First-principles data

| Formula | Space group | System | Functional | Remark | Computed electronic band gap [eV] | experimental value |
|---|---|---|---|---|---|---|
| MgCa3F8 | Pm-3m | - | PW91 | - | 6.45 | - |
| indium monotelluride | R3m | - | HSE06@PBE | - | 0.67 | InTe (I4/mcm): band gap = 0.22 eV (polycrystal, optical absorption) |
| NiCoSi4 | R-3m | - | r²SCAN | - | 0.00 | - |
| K2Na2H3Cl | I4/mmm | - | PBEsol | - | 2.51 | - |
| ordered W0.5Mo0.5Si2 | - | (010) film, ~8 Å thick ({001} of the parent tetragonal lattice), outermost Si replaced by Al | PW91 | - | 0.00 | - |
| ordered Hf0.5Zr0.5O2 | Pban | - | mBJ | - | 5.45 | - |
| corundum-type In2O3 | R-3c | - | GW (G0W0@PBE) | - | 2.22 | band gap = 3.0 eV (corundum type, approximate) |
| FeSi-type ruthenium monosilicide | P213 | - | HSE06 | doubtful: the step to a band edge, which was taken from another method's bands, may not hold here | 0.66 | band gap = 0.31 eV (activated resistivity) |
| zinc-blende cadmium selenide | - | - | PBEsol0 | - | 1.98 | band gap = 1.7 eV (sphalerite, 300 K, direct) |
| stolzite (lead tungstate) | - | (001) facet, 11.9 Å thin film | HSE06@PBE | - | 4.27 | bulk PbWO4 (I41/a): optical gap = 4.2 eV (room-temperature reflectance maximum) |
| NbS2 | P-3m1 | sheet, 3 layers | vdW-DF | - | 0.00 | bulk NbS2 (phase not stated): band gap = 0 eV (a metal, no gap) |
| trirutile magnesium tantalate (001) surface | - | 18.4 Å thin film | PBEsol | - | 2.64 | bulk MgTa2O6 (P42/mnm): band gap = 4.28 eV (absorption edge in optical transmission) |